Calculated properties

According to PBE, Tl₃SbS₃ [R3m, No. 160] ([0001]–[11̄00] shear strain: +6.75%) has a hole mass (harmonic mean over directions) of 0.346 m_e. As measured, unstrained Tl3SbS3 (R3m) has a hole mass of 0.196 m_e (light holes, 10 K, from exciton line shapes in wavelength-modulated reflection).
According to PBE, Zr₂Ag [I4/mmm, No. 139] (under 3 GPa) has a density of states within about 0.2 eV of the Fermi level of 0.673 states/eV per atom and a mean Fermi velocity of 4.106 10⁵ m/s.
At the LDA level, indium nitride (InN) shows a volume of 15.4 Å³/atom. When it is measured, the volume is 15.39 Å³/atom (diffraction).
At the EAM (force field) level, titanium (Ti) [Im3̄m, No. 229] shows an energy relative to the fcc structure of 13.35 meV/atom.
According to GFN1-xTB (tight binding), ordered Si₀.₅Ge₀.₅ [C2/m, No. 12] (biaxially strained by +0.75% in the (100) plane) (remark: doubtful) has a mean electron mass of 0.30 m_e.
At the MACE-MPA-0 (machine-learned potential) level, Ga₂AlPAs₂ [P3m1, No. 156] (remark: without LO-TO splitting) shows a top optical phonon of 404 cm-1.
At the WC level, bulk Janus 3R-MoSSe shows a calculated band gap of 0.64 eV. Experimentally, MoSSe (Janus 1H monolayer, P3m1) has an optical gap of 1.75 eV (monolayer, 77 K, photoluminescence).
At the PBEsol level, Y₂GeSiO₇ [Cm, No. 8] (biaxially strained by +2% in the (001) plane) shows a longest distance from O to its first shell of neighbours of 1.762 Å and a strain normal to the (001) plane of -2.352 %.
At the r²SCAN level, Na₂PdI₆ [Fm3̄m, No. 225] (remark: without LO-TO splitting) shows a top optical phonon of 206 cm-1.
According to GFN1-xTB (tight binding), NbW3S8 [P-6m2] (-3% biaxial strain in the (0001) plane) has a density of states within about 0.4 eV of the Fermi level of 0.266 states/eV per atom, an energy relative to the unstrained cell of 21.33 meV/atom and a mean in-plane stress, positive in tension of -7.199 GPa.
According to r²SCAN, ZrTiN2 [P4/mmm] (at 1.5 GPa) has a volume of 10.9 Å³/atom.
According to vdW-DF-cx, ZrPtS₄ [P2/m, No. 10] ([010]–[001] shear strain: +4.5%) has an energy relative to the unstrained cell of 4.775 meV/atom and a shear stress of 1.746 GPa.
At the r²SCAN level, PtBiSb [R3] (-1% biaxial strain in the (0001) plane) shows a strain normal to the (0001) plane of 1.036 %.
At the PBEsol level, 4H-silicon carbide [P6₃mc, No. 186] (biaxially strained by -1% in the (101̄0) plane) shows a volume of 10.2 Å³/atom. Measurements on unstrained SiC (R3m) find a volume of 10.33 Å³/atom (diffraction).
At the rev-vdW-DF2 level, PbGeSSe [Pm, No. 6] (biaxially strained by -1.2% in the (001) plane) shows an energy relative to the unstrained cell of 2.450 meV/atom and a mean in-plane stress, positive in tension of -1.235 GPa.
According to PET-MAD-S 1.6 (machine-learned potential), ordered Hf₀.₂₅Ti₀.₇₅N [R3̄m, No. 166] (+1% uniaxial deformation along [0001]) has an energy relative to the unstrained cell of 0.927 meV/atom and a uniaxial stress, positive in tension of 2.950 GPa.
At the PET-OMat-S (machine-learned potential) level, PtIr₃GeSi₃ [Pm, No. 6] shows a shear modulus (Hill average) of 79.44 GPa and a Young's modulus (Hill average) of 209.2 GPa.
According to r²SCAN, Sc₅GaN₆ [P6̄m2, No. 187] has a calculated smallest direct gap of 1.926 eV.
At the PBE level, beta-Si3N4 [P63/m] (+2.4% uniaxial strain along [1-100]) shows a mean electron mass of 0.51 m_e. As measured, Si3N4 (amorphous) has an electron mass of 0.5 m_e (film, approximate value).
According to PBEsol, Cs2NaCoF6 [R-3m] (+0.5% biaxial strain in the (0001) plane) has a volume of 16.9 Å³/atom.
At the GFN1-xTB (tight binding) level, In₅ScN₆ [P31m, No. 157] (remark: without LO-TO splitting) shows a top optical phonon of 543 cm-1.
According to LDA, HgTe [F-43m] has a volume of 33.2 Å³/atom. As measured, it has a volume of 33.70 Å³/atom (diffraction).
At the PET-OMat-S (machine-learned potential) level, CuAl₇ [P6̄m2, No. 187] shows a volume of 15.8 Å³/atom.
According to MACE-MPA-0 (machine-learned potential), CsCl-type indium monotelluride has a volume of 28.6 Å³/atom. Experimentally, InTe (Fm-3m) has a volume of 29.22 Å³/atom (diffraction).